Calculated properties

orthorhombic yttrium scandium indium nitride YSc₆InN₈ (space group Cmmm, No. 65) | PBE | lattice parameter a: 6.483 Å | cell length b: 9.209 Å | cell parameter along the c axis: 6.486 Å
monoclinic SnTaS₃Se (space group Pm, No. 6), antimony on the tin site, 1 out of 4 | PET-OMAD-S (machine-learned potential) (remark: doubtful: it includes the strain energy of another functional's geometry) | substitution energy: 0.41 eV
trigonal niobium aluminum nitride NbAlN₂ (space group P-3m1, No. 164), (11-20) face, 5.8 Å thick film | LDA | surface energy σ: 2.77 J m⁻²
2H-WSe₂ (space group P6₃/mmc, No. 194) | B3LYP | computed width of the largest electronic gap close to E_F: 1.896 eV | computed energy of the lowest unoccupied state relative to the highest occupied state: 1.896 eV [observed: band gap 1.2 eV (2H)]
rhombohedral B₆P (space group R-3m, No. 166), neutral boron vacancy (next to 6 B), 28-atom supercell, P-rich conditions | PW91 (remark: doubtful: it includes the strain energy of another functional's geometry) | energy of formation: 4.60 eV
WMoN2 (space group P3m1) | PBEsol | lattice parameter a: 2.904 Å | cell parameter along the c axis: 6.312 Å | crystal density: 11.09 g cm⁻³ | mean nearest-neighbor separation: 1.978 Å | minimum atomic pair distance r_min: 1.968 Å
monoclinic CsGeBr₂Cl (space group Cm, No. 8), (010) face, 12.0 Å thick film | PET-MAD-S 1.6+D3(BJ) (machine-learned potential) | surface energy σ: 0.17 J m⁻²
orthorhombic calcium magnesium hydride CaMg₃H₈ (space group Immm, No. 71), neutral magnesium vacancy (site 2 of 2), pure-element reservoirs, 24-atom supercell | MACE-MPA-0 (machine-learned potential) | energy of formation: 2.93 eV
SnSSe, arsenic on the selenium site in a sheet, with 14.3% arsenic | PW91 (remark: doubtful: the moment doesn't fit the electron count, so bands are partly filled on this k-mesh) | computed width of the largest electronic gap close to E_F: 0.585 eV | computed energy of the lowest unoccupied state relative to the highest occupied state: 0.000 eV
CaSeO4 (space group I41/a), neutral Ca vacancy, 24-atom cell, from the pure elements | MACE-MPA-0 (machine-learned potential) | energy of formation: 10.62 eV
cubic cesium sodium scandium fluoride Cs₂NaScF₆ (space group Fm-3m, No. 225), (110) face, 6.1 Å thick film | PBE (remark: doubtful: it includes the strain energy of another functional's geometry) | surface energy σ: 0.40 J m⁻²
orthorhombic gallium aluminum antimonide GaAl₂Sb₃ (space group Imm2, No. 44), (010) face, 6.5 Å thick film | r²SCAN | surface energy σ: 0.70 J m⁻²
tetragonal titanium zirconium oxide TiZrO₄ (space group P-42₁m, No. 113) | PBE | atomic volume: 11.9 A^3/atom
In4Te2SeS (space group Pm) | MACE-MPA-0+D3(BJ) (machine-learned potential) | softest optical mode frequency at q = 0 (negative if unstable): 37.43 cm-1
InGaSb2 (space group P3m1) | PBE | lattice parameter a: 4.532 Å | cell parameter along the c axis: 7.483 Å
orthorhombic Al₂B₂PN₃ (space group Fmm2, No. 42) | PET-OMat-S (machine-learned potential) | atomic volume: 9.9 A^3/atom
monoclinic hafnium zirconium sulfide Hf₃ZrS₈ (space group P2/m, No. 10) | PBE+D3(BJ) | formation energy from the elements: -1.70 eV/atom
monoclinic Ta₄CN (space group P2₁/m, No. 11) | PET-OMat-S (machine-learned potential) | formation energy from the elements: -0.75 eV/atom
MnCoB4 (space group Pmm2), (110) surface, 9.4 Å film | PBEsol | mean nearest-neighbor separation: 1.824 Å | vertical distance between the film's topmost and bottommost nuclei: 7.717 Å | minimum atomic pair distance r_min: 1.680 Å
monoclinic ZnLi₂SiGeO₆ (space group P2, No. 3) | PBE+D3 | energy of mixing ΔE_mix (reference states: Li₂ZnGe₂O₆ and Li₂ZnSi₂O₆, both in space group P2): 6.575 meV atom⁻¹
orthorhombic SnGeSe₂ (space group Pmc2₁, No. 26) | HSE06@PBE | computed energy gap: 1.08 eV
FeB-type TiB, (010) face, 9.1 Å thick film | LDA (VWN) | near-Fermi-level density of states (DOS, window half-width ≈ 0.2 eV): 0.627 states/eV per atom
zinc-blende GaAs (space group F-43m), (110) surface, 10.2 Å film | PBE | ionization energy: 4.93 eV [observed: ionisation energy 5.56 eV (single crystal, (110) face, cleaved surface, photoelectric yield)]
orthorhombic niobium vanadium phosphide NbVP₂ (space group Imm2, No. 44) | PBE (remark: without LO-TO splitting) | highest phonon wavenumber at q = 0 (without LO–TO splitting): 389 cm-1
NiCo2Ge2 (space group P3m1) | LDA | near-Fermi-level density of states (DOS, window half-width ≈ 0.4 eV): 0.882 states/eV per atom
cubic TiCo₂Hg intermetallic (space group Fm-3m, No. 225), (110) face, 6.4 Å thick film | r²SCAN | near-Fermi-level density of states (DOS, window half-width ≈ 0.2 eV): 0.826 states/eV per atom
rhombohedral Sb₂SSeTe (space group R3m, No. 160), free-standing 2D crystal, number of layers: 3 | HSE06@PBE | computed energy gap: 0.61 eV
trigonal magnesium cadmium zinc oxide MgCdZnO₃ (space group P3m1, No. 156) | PBEsol | electron band mass: 0.16 m_0
γ′-AlCu₃ | LDA | near-Fermi-level density of states (DOS, window half-width ≈ 0.2 eV): 0.326 states/eV per atom
rhombohedral CrSiTe₃ (space group R-3, No. 148) | PBE+D3(BJ) (remark: doubtful: the gap is so narrow that the bands may be inverted) | directional harmonic mean hole mass ⟨1/m_h*⟩⁻¹: 0.637 m_0
orthorhombic tin hafnium oxide SnHfO₄ (space group Cmmm, No. 65), (100) face, 6.8 Å thick film | LDA | ionization energy: 8.01 eV
monoclinic ZrHf₅C₃N₃ (space group Cm, No. 8) | LDA | near-Fermi-level density of states (DOS, window half-width ≈ 0.4 eV): 0.269 states/eV per atom | energy of mixing ΔE_mix (reference states: Zr₂CN and Hf₂CN, both in space group C2/m): 0.085 meV atom⁻¹